DFT results

HgGa4As4S [R3m], under biaxial strain of +2.4% in the (10-10) plane
functional: PET-OMat-S (machine-learned potential)
strain-induced change in total energy: 10.10 meV atom⁻¹
average in-plane stress (tensile positive): 2.697 GPa

Sc4TiNi5 [P4/mmm]
functional: DFT (r2SCAN)
ΔEf: -0.46 eV per atom

double perovskite K2LiAlH6
functional: DSH
calculated VBM–CBM gap: 4.65 eV

LaPd [Cmcm]
functional: DFT-PBEsol
electronic density of states near the Fermi level (within about 0.2 eV): 0.743 states/eV per atom
average Fermi velocity: 4.774 10⁵ m/s

CsNaTlBi [R3m]
functional: DFT (r2SCAN)
atomic volume: 41.3 Å³ per atom

SrAg2AuGa4 [I4/mmm], ε_[001] = +2.4%, uniaxial
functional: DFT (r2SCAN)
unit cell dimension a: 6.174 angstrom
lattice parameter c: 17.56 angstrom
volumetric mass density: 7.734 g/cm3
average nearest-neighbour interatomic distance: 2.739 angstrom
smallest first-neighbour distance of strontium: 3.380 angstrom
longest center-to-vertex distance in the Sr coordination polyhedron: 3.629 angstrom

Rb2PdSSe [C2/m], ordered, space group C2/m, 50% unlike pairs
functional: hybrid DFT (HSE06)
atomic volume: 28.2 Å³ per atom

Fe3CoPt2 [P2/m]
functional: EAM (force field)
atomic volume: 12.2 Å³ per atom

HfSnS2Te2 [P-3m1], +1% biaxial strain in the (0001) plane
functional: r²SCAN+rVV10
calculated VBM–CBM gap: 0.00 eV

LaYCN2O2 [P3m1]
functional: DFT (r2SCAN)
remark: doubtful
CBM effective mass: 0.92 m0

HfZr2Mg3 [I4/mmm], (110)-plane biaxial strain: -3%, cell clamped out of plane
functional: PET-OMAD-S (machine-learned potential)
strain-induced change in total energy: 18.83 meV atom⁻¹
average in-plane stress (tensile positive): -5.154 GPa

InAlO3 [R3c]
functional: hybrid DFT (HSE06)
calculated smallest valence-to-conduction band gap at the same k-point: 4.123 eV

V2Ni2Au [P4/mbm]
functional: DFT (r2SCAN)
remark: doubtful: it includes the strain energy of another functional's geometry
ΔEf: -0.08 eV per atom

Ir7Zn [Fm-3m]
functional: DFT (r2SCAN)
ΔEf: -0.05 eV per atom

C14H12Cl6Si2 [P-1], +1.5% biaxial strain in the (001) plane, other dimensions held
functional: rVV10
remark: doubtful
directionally averaged hole effective mass (harmonic mean): 5.191 m0

Sn4PtS10 [C2/m]
functional: rev-vdW-DF2
atomic volume: 22.2 Å³ per atom

Au7Li [I4/mmm]
functional: hybrid DFT (HSE06)
ΔEf: -0.17 eV per atom

RbFeGaF6 [P312], strained +2.4% in shear between [0001] and [1-100]
functional: hybrid DFT (HSE06)
remark: doubtful: the cells may differ in a second way, such as a distortion that only some of them made, so their differences needn't come from the stated change
strain-induced change in total energy: 0.294 meV atom⁻¹

CaCrO2 [P4/mmm]
functional: DFT-PBEsol
remark: not the ground state
atomic volume: 11.7 Å³ per atom

Ta5Ga3 [I4/mcm], under biaxial strain of +1.6% in the (110) plane
functional: DFT (r2SCAN)
electronic density of states near the Fermi level (within about 0.4 eV): 0.552 states/eV per atom
average in-plane stress (tensile positive): 5.742 GPa

CrVO4-type PVO4 [Cmcm], spins up-up-down-down
functional: hybrid DFT (HSE06)
net spin moment: 0.00 μB/atom

BiIn2FeO6 [R3]
functional: r²SCAN+rVV10
remark: not the ground state
directionally averaged hole effective mass (harmonic mean): 2.162 m0
maximum local spin moment: 4.030 μ_B

MnPtAg2 [P4/mmm], 2.5 GPa
functional: PBEsol+DMFT
long-time d-shell moment in the paramagnet (maximum over sites): 4.032 μ_B
maximum instantaneous local moment of a d shell: 4.105 μ_B

Co2N [P42/mnm]
functional: DFT (r2SCAN)
atomic volume: 9.0 Å³ per atom
expt.: Co2N (Pnnm): volume 9.52 Å³/atom (diffraction)